Simulation summary

Compound & Space group & Method & Remark & Result & experiment \\
\hline
Ti$_3$AsS$_3$ & P6$_3$/m & r2SCAN & the magnetic order is undecided & largest atomic moment 0.31 μB; magnetisation 0.00 T; size of the spin polarisation at Fermi level 0.00 %; lead of parallel spins over the best other order -4 meV per magnetic atom & - \\
CrNi14Si & Pmmm & r2SCAN & the magnetic order is undecided & largest atomic moment 2.57 μB; magnetisation 0.78 T; size of the spin polarisation at Fermi level 36 %; lead of parallel spins over the best other order 4 meV per magnetic atom & - \\
Ni$_2$PdPt$_2$ & R$\bar{3}$m & r2SCAN & - & largest atomic moment 1.11 μB; magnetisation 0.00 T; size of the spin polarisation at Fermi level 0.00 %; lead of parallel spins over the best other order -20 meV per magnetic atom & - \\
BaMn$_2$Bi$_2$ & I4/mmm & r2SCAN+rVV10 & - & largest atomic moment 4.25 μB; magnetisation 0.00 T; lead of parallel spins over the best other order -260 meV per magnetic atom & ordered moment 3.83 μB (ThCr2Si2-type, single crystal, for Mn, 4 K, single-crystal neutron diffraction) \\
NpB$_6$O$_{12}$ & P1 & r2SCAN+rVV10 & the magnetic order is undecided & largest atomic moment 0.78 μB; magnetisation 0.00 T; lead of parallel spins over the best other order 0.0 meV per magnetic atom & - \\
Nb$_4$Fe$_5$Al$_3$ & R$\bar{3}$m & r2SCAN & - & largest atomic moment 2.42 μB; magnetisation 0.00 T; size of the spin polarisation at Fermi level 0.00 %; lead of parallel spins over the best other order -64.7 meV per magnetic atom & - \\
LiFeO$_2$ & Cmc2$_1$ & HSE06 & - & largest atomic moment 4.03 μB; magnetisation 1.59 T & LiFeO2 (tetragonal, I41/amd): ordered moment 4.5 μB (for Fe, 77 K) \\
Ni$_2$Pd & Fd$\bar{3}$m & r2SCAN & - & largest atomic moment 0.78 μB; magnetisation 0.51 T; size of the spin polarisation at Fermi level 81 %; lead of parallel spins over the best other order 34 meV per magnetic atom & - \\
Ni(NO$_3$)$_2$ & P3$_2$21 & r2SCAN+U+rVV10 & - & largest atomic moment 1.69 μB; magnetisation 0.00 T; lead of parallel spins over the best other order -8 meV per magnetic atom & - \\
LiAg$_{24}$Ca$_7$F$_{48}$ & P1 & r2SCAN & the magnetic order is undecided & largest atomic moment 0.53 μB; magnetisation 0.07 T; lead of parallel spins over the best other order -6 meV per magnetic atom & - \\
GdTa$_3$O$_9$ & P2$_1$/m & r2SCAN & the magnetic order is undecided & largest atomic moment 6.89 μB; magnetisation 0.00 T; lead of parallel spins over the best other order 0.0 meV per magnetic atom & - \\
AgTa$_2$Se$_4$ & Pmc2$_1$ & r2SCAN & - & largest atomic moment 0.26 μB; magnetisation 0.00 T; size of the spin polarisation at Fermi level 0.00 %; lead of parallel spins over the best other order -21 meV per magnetic atom & - \\
WSb11As12Te36 & Pm & r2SCAN+rVV10 & - & largest atomic moment 1.71 μB; magnetisation 0.00 T; lead of parallel spins over the best other order -8 meV per magnetic atom & - \\
LaNi$_3$Al$_2$ & P4/nmm & r2SCAN & the magnetic order is undecided & largest atomic moment 0.06 μB; magnetisation 0.03 T; size of the spin polarisation at Fermi level 1 %; lead of parallel spins over the best other order 0.2 meV per magnetic atom & - \\
MgSc7In23TcS48 & R3 & r2SCANh & the magnetic order is undecided & largest atomic moment 2.05 μB; magnetisation 0.02 T & - \\
MnSn3O8 & P2/c & r2SCAN+rVV10 & - & largest atomic moment 2.46 μB; magnetisation 0.00 T; lead of parallel spins over the best other order -5 meV per magnetic atom & - \\
Co$_5$Ni$_2$Pt$_5$ & P2$_1$/m & r2SCAN & - & largest atomic moment 2.24 μB; magnetisation 1.06 T; size of the spin polarisation at Fermi level 63 %; lead of parallel spins over the best other order 40 meV per magnetic atom & - \\
VWTe$_4$ & Pmn2$_1$ & r2SCAN+rVV10 & - & largest atomic moment 0.59 μB; magnetisation 0.00 T; size of the spin polarisation at Fermi level 0.00 %; lead of parallel spins over the best other order -11 meV per magnetic atom & - \\
zinc blende CoN & - & r2SCAN & - & largest atomic moment 1.12 μB; magnetisation 0.00 T; size of the spin polarisation at Fermi level 0.00 %; lead of parallel spins over the best other order -28.5 meV per magnetic atom & - \\
NbMoO$_4$ & P2$_1$ & r2SCAN+rVV10 & - & largest atomic moment 0.41 μB; magnetisation 0.00 T; lead of parallel spins over the best other order -4 meV per magnetic atom & - \\
GdIn$_7$Se$_{19}$S & P2$_1$ & r2SCAN+rVV10 & the magnetic order is undecided & largest atomic moment 6.95 μB; magnetisation 0.10 T; lead of parallel spins over the best other order 0.0 meV per magnetic atom & - \\
AgFeO$_3$ & Pnma & r2SCAN+U & - & largest atomic moment 3.76 μB; magnetisation 0.00 T; lead of parallel spins over the best other order -198 meV per magnetic atom & - \\
Ru2Nb3O10 & P42/mnm & r2SCANh & - & largest atomic moment 0.51 μB; magnetisation 0.07 T; lead of parallel spins over the best other order 1 meV per magnetic atom & - \\
Co8CrTi4Si16O51 & P1 & r2SCAN+U+rVV10 & the magnetic order is undecided & largest atomic moment 2.58 μB; magnetisation 0.25 T; lead of parallel spins over the best other order 0.0 meV per magnetic atom & - \\
Gd$_{12}$Al$_{16}$Hf$_3$O$_{48}$ & R$\bar{3}$ & r2SCAN & the magnetic order is undecided & largest atomic moment 6.87 μB; magnetisation 0.00 T; lead of parallel spins over the best other order 0.0 meV per magnetic atom & - \\
Cu$_2$Cd$_5$InS$_8$ & P$\bar{4}$2m & r2SCAN & the magnetic order is undecided & largest atomic moment 0.19 μB; magnetisation 0.00 T; size of the spin polarisation at Fermi level 0.00 %; lead of parallel spins over the best other order -1 meV per magnetic atom & - \\
Ti$_4$SnGe$_6$TcF$_{32}$ & Cm & r2SCAN+rVV10 & the magnetic order is undecided & largest atomic moment 3.43 μB; magnetisation 0.09 T; lead of parallel spins over the best other order 0.0 meV per magnetic atom & - \\
Hg$_2$Ni$_2$O$_7$ & Fd$\bar{3}$m & r2SCAN & - & largest atomic moment 0.38 μB; magnetisation 0.20 T; size of the spin polarisation at Fermi level 97 %; lead of parallel spins over the best other order 14.5 meV per magnetic atom & - \\
BaCoN & P4/mmm & r2SCAN & - & largest atomic moment 1.38 μB; magnetisation 0.00 T; size of the spin polarisation at Fermi level 0.00 %; lead of parallel spins over the best other order -314 meV per magnetic atom & - \\
Y3WO7 & Cmcm & r2SCAN+U & the magnetic order is undecided & largest atomic moment 0.45 μB; magnetisation 0.08 T; lead of parallel spins over the best other order 0.0 meV per magnetic atom & - \\
Ba$_2$VI$_6$ & P2$_1$/c & r2SCAN+U+rVV10 & the magnetic order is undecided & largest atomic moment 2.68 μB; magnetisation 0.10 T; lead of parallel spins over the best other order 0.0 meV per magnetic atom & - \\
Ta$_{11}$CrGe$_{24}$ & C222 & r2SCAN & - & largest atomic moment 2.71 μB; magnetisation 0.05 T; size of the spin polarisation at Fermi level 6 %; lead of parallel spins over the best other order 13 meV per magnetic atom & - \\